DFT results

PBE predicts that TiNbSi$_2$ in Pmmm has an average volume per atom of 15.3 Å³ per atom.
r2SCAN predicts that Fe3Co4PtPd4 in Pmm2 (on the lattice of Fe3Co4PtNi4) has a net magnetization of 1.43 Bohr magnetons per atom.
PET-OMat-S (machine-learned potential) gives theta-Ga$_2$Cu (biaxially strained by +3% in the (001) plane) an E(ε) − E(0) of 8.770 meV per atom and a mean in-plane stress (negative in compression) of 2.696 GPa.
LDA gives InTe in P6$_3$/mmc (at 2 GPa) (remark: doubtful: the gap is so narrow that the bands may be crossed or inverted) a theoretical bandgap of 0.03 eV. In the lab, InTe (P63/mmc) shows a band gap of 2.1 eV (film, 1 layer, scanning tunnelling spectroscopy).
PBEsol gives SiGe5N8 in Pm (remark: doubtful: two programs disagree under PBEsol) an E$_{form}$ of -0.38 eV/atom.
PBE+D3(BJ) gives In$_2$PI in R3m (at 2 GPa) an electron band mass of 0.35 m_0.
PBEsol gives Bi$_2$AlPbLi in Pmmm (biaxially strained by +2.4% in the (001) plane) an E(ε) − E(0) of 2.236 meV per atom and a mean in-plane stress (negative in compression) of 0.500 GPa.
LDA predicts that Al$_2$GaAs$_2$P in P3m1 has a bulk elastic modulus of 79 GPa.
PBE predicts that RuCoSi2 in P21 has a mean density of states in a window of roughly ±0.2 eV centred on E$_F$ of 0.553 states/eV per atom, a DOS spin polarization near E$_F$ of -12.43 % and a maximum local spin moment of 0.572 Bohr magnetons.
PBE predicts that SnC in P6$_3$mc has a D$_{calc}$ of 6.619 g/cm³, a ⟨d$_{NN}$⟩ of 2.199 Å, a lattice parameter a of 3.591 Å, a c lattice constant of 11.74 Å and an average Sn-site bond length (4 nearest neighbors) of 2.200 Å.
PBE+D3(BJ) gives ordered GaTe$_{0.25}$Se$_{0.75}$ in P3m1 an average volume per atom of 25.9 Å³ per atom.
PBEsol predicts that V$_4$SrCs$_2$O$_{12}$ in P4/mmm (at 1.5 GPa) has a volume change of -2.629 %.
PBEsol gives LiAsF6 in R-3 (+3.38% shear strain between [11-20] and [1-100]) a ⟨d$_{NN}$⟩ of 1.801 Å, a shortest F–neighbor distance in the first coordination shell of 1.769 Å and a maximum distance from F to its first-shell neighbors of 1.771 Å.
PET-OMAD-S (machine-learned potential) gives SnGe in Imm2 (-1% biaxial strain in the (010) plane) an average volume per atom of 28.2 Å³ per atom.
r2SCAN+D3(BJ) gives Sn$_5$MgO$_6$ in Pm (at 5 GPa) a harmonic average of the effective mass of holes over crystal directions of 0.748 m_0.
PBE+U predicts that Sn$_2$Au$_7$Gd$_3$Li$_2$ in Pnnm has a maximum local spin moment of 6.940 Bohr magnetons.
PBE predicts that AgCuO in F-43m has a D$_{calc}$ of 7.461 g/cm³, a ⟨d$_{NN}$⟩ of 2.384 Å, a lattice parameter a of 5.505 Å and an average Cu-site bond length (4 nearest neighbors) of 2.384 Å.
PBEsol predicts that Zr2NbN3 in P-3m1 has a D$_{calc}$ of 7.760 g/cm³, a ⟨d$_{NN}$⟩ of 2.236 Å, a lattice parameter a of 3.180 Å, a c lattice constant of 7.753 Å and an average Zr-site bond length (6 nearest neighbors) of 2.260 Å.
PBE+D4 predicts that Al$_3$BN$_4$ in P-43m has a Hill-averaged shear modulus G$_H$ of 151.5 GPa, a VRH-averaged elastic modulus E of 370.8 GPa, an elastic stiffness c11 of 349.0 GPa, an elastic stiffness c12 of 161.3 GPa and an elastic stiffness c44 of 208.8 GPa.
MACE-MPA-0 (machine-learned potential) predicts that CdSn$_2$CaO$_4$ in Pm has an average volume per atom of 18.7 Å³ per atom.
rev-vdW-DF2 gives a nanosheet of VRe$_2$S$_4$Se$_2$ (in-plane strain: +1%, biaxial) (remark: doubtful) a work function φ of 4.14 eV.
SevenNet-l3i5 (machine-learned potential) predicts that Hf5CN4 in R-3m (remark: without LO-TO splitting) has a highest-frequency Γ mode without LO–TO splitting of 582 cm^-1.
r2SCAN predicts that Hf$_2$SrBaO$_6$ in P4/mmm (uniaxially strained by +0.5% along [001]) has an E(ε) − E(0) of 0.308 meV per atom and a σ (uniaxial, tension positive) of 1.603 GPa.
mBJ predicts that SnZrPb$_2$O$_6$ in P4mm has an electron band mass of 0.39 m_0.
PBEsol gives VNbO$_5$ in Cm ((001) biaxial strain, ε$_∥$ = +3%, ε$_⊥$ = 0) a ⟨d$_{NN}$⟩ of 1.782 Å.
PBEsol predicts that SnMgNa$_2$ in P6$_3$/mmc (uniaxially strained by +2% along [0001]) has a theoretical bandgap of 0.00 eV.
r2SCAN predicts that NiCo$_3$ in P-6m2 (remark: doubtful: it includes the strain energy of another functional's geometry) has a structural energy difference relative to the P2/m form of 1.36 meV per atom.
PBEsol gives ordered Ga$_{0.75}$Al$_{0.25}$N in Amm2 a lowest ω$_{opt}$(Γ) (< 0 if imaginary) of 136.3 cm^-1, an ε$_∞$ (isotropic average) of 5.529 and a long-wavelength index of refraction (isotropic average) of 2.351.
GW (G₀W₀@PBE) gives rutile TiO$_2$ a theoretical bandgap of 3.23 eV. Experimentally, it has a band gap of 3.1 eV (rutile, nominal reported gap).
PBEsol predicts that NiNa$_2$O$_2$ in I4/mmm (remark: not the ground state) has an average volume per atom of 13.9 Å³ per atom. Experiment gives NiNa2O2 (Cmc21) a volume of 11.84 Å³/atom (diffraction).
HSE06@PBE gives Na$_2$SO in P31m a theoretical direct band gap of 2.863 eV.
BLYP predicts that SbBa3 in Fm-3m has an E$_{form}$ of -0.40 eV/atom.